Q: What does MACE-MPA-0 (machine-learned potential) give for Rb2K2Ag2AsP in P1, no. 1 (ordered P1 structure with 67% unlike-atom pairs)?
A: The G_Hill is 9.43 GPa, the polycrystalline Young's modulus (Hill) is 24.48 GPa, the highest phonon frequency at q = 0 for the cell used in the calculation is 281.3 1/cm, the ΔE vs. Pm order is -0.396 meV atom⁻¹, the isotropic Poisson ratio (VRH) is 0.297 and the longitudinal wave velocity of the polycrystalline aggregate is 2.929 km s⁻¹.

Q: What does PBEsol give for chalcopyrite silver indium ditelluride?
A: The G_Hill is 14.47 GPa, the polycrystalline Young's modulus (Hill) is 39.16 GPa, the C11 is 56.28 GPa, the C12 is 38.69 GPa, the C13 is 38.77 GPa and the C33 is 55.91 GPa.

Q: What does r2SCAN give for Ag2CdSnSTe3 in Cc, no. 9?
A: The G_Hill is 13.21 GPa, the polycrystalline Young's modulus (Hill) is 35.89 GPa, the isotropic Poisson ratio (VRH) is 0.358, the longitudinal wave velocity of the polycrystalline aggregate is 3.235 km s⁻¹ and the polycrystalline shear wave velocity is 1.522 km s⁻¹.

Task: estimate the PET-OMAD-S (machine-learned potential) result for HfV3CN2 in Imm2.
Answer: G_Hill 120.0 GPa, polycrystalline Young's modulus (Hill) 307.5 GPa, isotropic Poisson ratio (VRH) 0.281, longitudinal wave velocity of the polycrystalline aggregate 6.848 km s⁻¹, polycrystalline shear wave velocity 3.780 km s⁻¹ and θ_D from elastic constants 572.9 K

Q: What does MACE-MPA-0 (machine-learned potential) give for BaCuSO in Pmmm, no. 47?
A: The G_Hill is 25.35 GPa, the polycrystalline Young's modulus (Hill) is 67.58 GPa, the isotropic Poisson ratio (VRH) is 0.333, the longitudinal wave velocity of the polycrystalline aggregate is 4.503 km s⁻¹, the polycrystalline shear wave velocity is 2.254 km s⁻¹ and the θ_D from elastic constants is 274.1 K.

In experiments on Bi2S3 (Pnma), the Young's modulus is 41.5 GPa, the longitudinal speed of sound is 2.864 km/s and the transverse speed of sound is 1.6 km/s.
Task: estimate the PBEsol result for Bi2S3 in P21/m.
Answer: G_Hill 11.69 GPa, polycrystalline Young's modulus (Hill) 29.95 GPa, isotropic Poisson ratio (VRH) 0.281, longitudinal wave velocity of the polycrystalline aggregate 2.514 km s⁻¹ and polycrystalline shear wave velocity 1.387 km s⁻¹

Q: What does EAM (force field) give for Fe3Pt2PdNi2 in Pmmm, no. 47?
A: The G_Hill is 45.28 GPa, the polycrystalline Young's modulus (Hill) is 125.6 GPa, the isotropic Poisson ratio (VRH) is 0.387, the longitudinal wave velocity of the polycrystalline aggregate is 4.313 km s⁻¹, the polycrystalline shear wave velocity is 1.852 km s⁻¹ and the θ_D from elastic constants is 270.0 K.

Q: What does PET-OMat-S (machine-learned potential) give for MnFeGe2 in P4/mmm, no. 123?
A: The G_Hill is 49.66 GPa, the polycrystalline Young's modulus (Hill) is 136.2 GPa, the C11 is 239.9 GPa, the C12 is 160.5 GPa, the C13 is 131.7 GPa and the C33 is 263.4 GPa.

Task: estimate the SevenNet-l3i5 (machine-learned potential) result for Y3LuC3 in Cc, no. 9.
Answer: G_Hill 33.52 GPa, polycrystalline Young's modulus (Hill) 90.81 GPa, isotropic Poisson ratio (VRH) 0.355, longitudinal wave velocity of the polycrystalline aggregate 4.705 km s⁻¹, polycrystalline shear wave velocity 2.233 km s⁻¹ and θ_D from elastic constants 291.7 K

Q: What does MACE-MPA-0 (machine-learned potential) give for Mg3TaAu4 in P4/mmm, no. 123?
A: The G_Hill is 34.15 GPa, the polycrystalline Young's modulus (Hill) is 91.81 GPa, the C11 is 122.3 GPa, the C12 is 80.74 GPa, the C13 is 90.72 GPa and the C33 is 116.4 GPa.

Q: What does PET-OMat-S (machine-learned potential) give for TiNiSi3 in Cmmm, no. 65?
A: The G_Hill is 72.71 GPa, the polycrystalline Young's modulus (Hill) is 186.7 GPa, the isotropic Poisson ratio (VRH) is 0.284, the longitudinal wave velocity of the polycrystalline aggregate is 7.382 km s⁻¹, the polycrystalline shear wave velocity is 4.054 km s⁻¹ and the θ_D from elastic constants is 554.0 K.

Q: What does PET-OMAD-S (machine-learned potential) give for Pb3Zn3SeTe5 in P2/m?
A: The G_Hill is 18.33 GPa, the polycrystalline Young's modulus (Hill) is 48.93 GPa, the isotropic Poisson ratio (VRH) is 0.335, the longitudinal wave velocity of the polycrystalline aggregate is 3.059 km s⁻¹, the polycrystalline shear wave velocity is 1.525 km s⁻¹ and the θ_D from elastic constants is 169.9 K.

Q: What does Stillinger-Weber (force field) give for Cd5HgS5Se in Cm, no. 8?
A: The G_Hill is 36.56 GPa, the polycrystalline Young's modulus (Hill) is 91.30 GPa, the isotropic Poisson ratio (VRH) is 0.249, the longitudinal wave velocity of the polycrystalline aggregate is 4.470 km s⁻¹, the polycrystalline shear wave velocity is 2.586 km s⁻¹ and the θ_D from elastic constants is 290.9 K.

Q: What does PET-MAD-S 1.6 (machine-learned potential) give for Cs2RbAsF6 in Fm-3m, no. 225?
A: The G_Hill is 13.99 GPa, the polycrystalline Young's modulus (Hill) is 36.92 GPa, the C11 is 73.77 GPa, the C12 is 14.26 GPa, the C44 is 7.98 GPa and the isotropic Poisson ratio (VRH) is 0.320.

Task: estimate the rVV10 result for 1T-Lu2CCl2 in P-3m1, no. 164.
Answer: G_Hill 26.43 GPa, polycrystalline Young's modulus (Hill) 66.57 GPa, C11 152.0 GPa, C12 36.00 GPa and C13 13.54 GPa

Task: estimate the MACE-MPA-0 (machine-learned potential) result for Cs4IrS4 in C2/m, no. 12 (remark: not the ground state).
Answer: G_Hill 6.91 GPa, polycrystalline Young's modulus (Hill) 18.52 GPa, isotropic Poisson ratio (VRH) 0.340, longitudinal wave velocity of the polycrystalline aggregate 2.599 km s⁻¹, polycrystalline shear wave velocity 1.280 km s⁻¹ and θ_D from elastic constants 128.1 K

Q: What does MACE-MPA-0 (machine-learned potential) give for TiNbCo4Ag2 in P-4m2, no. 115?
A: The G_Hill is 46.86 GPa, the polycrystalline Young's modulus (Hill) is 128.4 GPa, the C11 is 198.4 GPa, the C12 is 180.4 GPa, the C13 is 125.3 GPa and the C33 is 222.0 GPa.

Task: estimate the MACE-MPA-0 (machine-learned potential) result for VCr2B4 in Immm, no. 71.
Answer: G_Hill 221.9 GPa, polycrystalline Young's modulus (Hill) 539.4 GPa, isotropic Poisson ratio (VRH) 0.215, longitudinal wave velocity of the polycrystalline aggregate 10.29 km s⁻¹, polycrystalline shear wave velocity 6.195 km s⁻¹ and θ_D from elastic constants 1014 K

Task: estimate the MACE-MPA-0 (machine-learned potential) result for Ti3N4 (trititanium tetranitride) in Pnma, no. 62.
Answer: G_Hill 111.9 GPa, polycrystalline Young's modulus (Hill) 286.5 GPa, isotropic Poisson ratio (VRH) 0.280, longitudinal wave velocity of the polycrystalline aggregate 8.819 km s⁻¹, polycrystalline shear wave velocity 4.876 km s⁻¹ and θ_D from elastic constants 749.3 K

Q: What does MACE-MPA-0 (machine-learned potential) give for Pb2LaTaO6 in C2/m, no. 12?
A: The G_Hill is 36.42 GPa, the polycrystalline Young's modulus (Hill) is 97.93 GPa, the isotropic Poisson ratio (VRH) is 0.344, the longitudinal wave velocity of the polycrystalline aggregate is 4.198 km s⁻¹, the polycrystalline shear wave velocity is 2.045 km s⁻¹ and the θ_D from elastic constants is 272.4 K.

Q: What does MACE-MPA-0 (machine-learned potential) give for Fe3Co4Pd3 in P3m1?
A: The G_Hill is 36.20 GPa, the polycrystalline Young's modulus (Hill) is 101.0 GPa, the C11 is 219.2 GPa, the C12 is 178.3 GPa, the C13 is 93.03 GPa and the C33 is 288.9 GPa.

Task: estimate the EAM (force field) result for Au4Cu3 in I4/mmm, no. 139 (remark: doubtful: it relaxed to a cell whose proportions differ from the given one's by over 8%).
Answer: G_Hill 32.74 GPa, polycrystalline Young's modulus (Hill) 91.34 GPa, C11 187.4 GPa, C12 113.4 GPa, C13 137.9 GPa and C33 152.0 GPa

Task: estimate the PBEsol result for CsSbH in C2/m, no. 12.
Answer: G_Hill 5.22 GPa, polycrystalline Young's modulus (Hill) 13.26 GPa, isotropic Poisson ratio (VRH) 0.270, longitudinal wave velocity of the polycrystalline aggregate 1.947 km s⁻¹ and polycrystalline shear wave velocity 1.093 km s⁻¹

Task: estimate the MACE-MPA-0 (machine-learned potential) result for CsSmO2 in R-3m, no. 166.
Answer: G_Hill 37.24 GPa, polycrystalline Young's modulus (Hill) 94.42 GPa, C11 155.0 GPa, C12 47.53 GPa, C13 25.34 GPa and C33 114.6 GPa